Calculated properties

compound  symmetry  system  theory  remark  top zone-centre optical mode [cm^-1]  measured
Pd10ZnIn  No. 12  -  DFT-r2SCAN  without LO-TO splitting  218  -
YFCl2  No. 194  at the lattice parameters of YFBr2  PET-MAD-S 1.6+D3(BJ) (machine-learned potential)  without LO-TO splitting  363  -
Pb4SnTe5  No. 166  -  rev-vdW-DF2  without LO-TO splitting  121  -
CaNb2O6 (calcium metaniobate)  No. 12  -0.5% equibiaxial strain in (001)  DFT-PBEsol  without LO-TO splitting  847  unstrained CaNb2O6 (Pbcn): highest zone-centre phonon = 904 cm⁻¹ (powder, FT-Raman at room temperature)
Y4AsBiSb2  No. 65  -3.6% equibiaxial strain in (001)  DFT-PBEsol  without LO-TO splitting  226  -
Ga8PAs5Sb2  No. 160  -  DFT-r2SCAN  without LO-TO splitting  358  -
AlHf4N4  No. 87  at 16 gigapascals  DFT-r2SCAN  without LO-TO splitting  604  -
Pb3CdS2Se2  No. 160  strained +3.6% in shear between [11-20] and [1-100]  DFT (LDA)  without LO-TO splitting  235  -
CdMg3O4  No. 65  -  PET-OMAD-S (machine-learned potential)  without LO-TO splitting  564  -
PtCu3  No. 65  -  optPBE-vdW  without LO-TO splitting  239  -
LiSrP  No. 187  -  DFT-r2SCAN  without LO-TO splitting  426  -
Au5Cu  No. 123  -  DFT-r2SCAN  without LO-TO splitting  190  -